First-principles data

anatase TiO₂, under biaxial strain of +3% in the (001) plane | PBEsol | unit-cell edge length a 3.883 Å | c 9.178 Å | mass density 3.834 g/cm^3 | mean nearest-neighbour distance 1.951 Å | shortest O–neighbor distance in the first coordination shell 1.951 Å | longest O bond length in the first coordination shell 1.971 Å [expt.: unstrained TiO2 (anatase, I41/amd): a = 3.782, c = 9.502 Å, density 3.9 g/cm³ (specific gravity)]
tetragonal NbP (space group I4₁md, tetragonal), under biaxial strain of -1% in the (001) plane | PBEsol | E_strain 3.776 meV per atom | average in-plane stress (tensile positive) -3.837 GPa
hcp Al (space group P63/mmc), +1.5% shear strain between [1-100] and [11-20] | PET-OMAD-S (machine-learned potential) | E_strain 0.330 meV per atom | shearing stress 0.448 GPa
orthorhombic TiMoVN₃ (space group Imm2, orthorhombic), pressure: 9 GPa | r2SCAN | mean atomic volume 9.2 A^3/atom
rhombohedral ScBi₂FeO₆ (space group R3, rhombohedral), uniaxial [0001] strain of +0.75% | PET-OMat-S (machine-learned potential) (remark: not the ground state) | lowest ω_opt(Γ) (< 0 if imaginary) 80.68 cm^-1
4H diamond (C) | MACE-MPA-0 (machine-learned potential) | bulk modulus 392 GPa [expt.: C (diamond, Fd-3m): bulk modulus 443 GPa (298 K)]
hexagonal Ti₁₂BCSi₄ (space group P6̄2m, hexagonal), under biaxial strain of +1.6% in the (0001) plane | PBE | mean atomic volume 14.7 A^3/atom
γ-Cu₃Sn | PBEsol | DOS near EF (about ±0.2 eV) 0.207 states/eV per atom | ⟨vF⟩ 12.66 10⁵ m/s
rhombohedral GeSi₁₃ (space group R3m, rhombohedral), under biaxial strain of +2% in the (0001) plane | GFN1-xTB (tight binding) | conduction-band effective mass 0.35 m_e
C15 YAl₂ | PET-OMat-S (machine-learned potential) | longitudinal wave speed cL in a polycrystal 6.362 km s⁻¹ | polycrystalline shear wave velocity 3.980 km s⁻¹ | elastic-constant Debye temperature TD 478.0 K [expt.: Debye temperature 473 K (MgCu2 type, calorimetric, specific heat)]
CsSi (space group I41/acd), +0.75% biaxial strain in the (100) plane | MACE-MPA-0 (machine-learned potential) | mean atomic volume 39.7 A^3/atom [expt.: unstrained CsSi (P-43n): volume 38.53 Å³/atom (293 K, diffraction)]
rhombohedral LaLuO₃ (space group R3̄c, rhombohedral) | MACE-MPA-0 (machine-learned potential) | mean atomic volume 14.8 A^3/atom
orthorhombic Hf₃SiO₄ (space group Imm2, orthorhombic) | PBE | formation energy from the elements -2.05 eV/atom
monoclinic Co₇Cu (space group C2/m, monoclinic), uniaxial [001] strain of +0.5% | PBEsol | DOS near EF (about ±0.2 eV) 1.079 states/eV per atom | spin polarization around the Fermi energy -71.76 % | largest local magnetic moment (spin contribution) 1.670 Bohr magnetons | E_strain 0.086 meV per atom | uniaxial normal stress (compression negative) 0.847 GPa
Ti₃SnSe₈, free-standing 2D crystal, biaxial strain ε∥ = +2% | CHGNet 0.3.0 (machine-learned potential) | E_strain 3.491 meV per atom | mean in-plane 2D stress (positive = tensile) 0.568 N/m
Rb2SnBr4Cl2 (space group I4/mmm) | PBEsol | average ε∞ 3.373 | long-wavelength index of refraction (isotropic average) 1.837
trigonal Zr₂CN (space group P3̄m1, trigonal) | PBEsol | DOS near EF (about ±0.4 eV) 0.233 states/eV per atom
ScInGa2O6 (space group R3) | MACE-MPA-0 (machine-learned potential) | shear modulus (VRH average) 70.41 GPa | aggregate Young's modulus Y (VRH) 184.1 GPa | single-crystal elastic constant C11 291.7 GPa | single-crystal elastic constant C12 142.6 GPa | single-crystal elastic constant C13 92.35 GPa | single-crystal elastic constant C33 224.0 GPa
rhombohedral YV₃O₆ (space group R3, rhombohedral) | PBE | DOS at EF 0.626 states/eV per atom | spin polarization around the Fermi energy 100 % | largest local magnetic moment (spin contribution) 1.568 Bohr magnetons
orthorhombic Ni₃Sn₂ (space group Pnma, orthorhombic) | PBEsol | mean atomic volume 14.7 A^3/atom
orthorhombic Ta₂NbN₃ (space group Imm2, orthorhombic), uniaxial [001] strain of +3.6% | r2SCAN | calculated bandgap energy 0.00 eV
GeSe, free-standing 2D crystal, biaxial strain ε∥ = +0.75% | r2SCAN+rVV10 | electron affinity χ 3.45 eV
monoclinic SnGeSb₄Se₈ (space group Cm, monoclinic), under biaxial strain of +3% in the (010) plane | PET-OMat-S (machine-learned potential) | E_strain 3.709 meV per atom | average in-plane stress (tensile positive) 0.554 GPa
AlB3N2P2 (space group Cm) | r2SCAN+rVV10 | calculated lowest direct bandgap 0.995 eV
nickeline (NiAs) (space group P63/mmc) | MACE-MPA-0 (machine-learned potential) | mean atomic volume 14.6 A^3/atom [expt.: volume 14.07 Å³/atom (diffraction)]
monoclinic MnFeCoNi (space group P2/m, monoclinic) | PBE | calculated bandgap energy 0.00 eV
monoclinic Sr₂MnAl₃O₈ (space group P2₁, monoclinic) | PBE+U | total magnetic moment per atom 0.29 μB per atom
triclinic Si₃GeN₄SeO (space group P1, triclinic), under biaxial strain of +1.5% in the (100) plane | r2SCAN | conduction-band effective mass 0.45 m_e
cubic Zr₆Co₇Al₁₆ (space group Fm3̄m, cubic) | PBEsol | unit-cell edge length a 11.94 Å | mass density 5.435 g/cm^3 | mean nearest-neighbour distance 2.516 Å | shortest Zr–neighbor distance in the first coordination shell 2.807 Å | longest Zr bond length in the first coordination shell 3.275 Å
cubic BaZrO3 (space group Pm-3m), -1.2% biaxial strain in the (110) plane | GW (G0W0 from PBE) | calculated lowest direct bandgap 4.774 eV [expt.: unstrained BaZrO3 (cubic perovskite, Pm-3m): smallest direct gap 5.3 eV (Γ-Γ)]
Al8C3Si3 (space group Cm) | PET-OMat-S (machine-learned potential) | formation energy from the elements 0.16 eV/atom
tetragonal Ba₂VNbO₆ (space group P4/mmm, tetragonal) | MACE-MPA-0 (machine-learned potential) | single-crystal elastic constant C44 81.77 GPa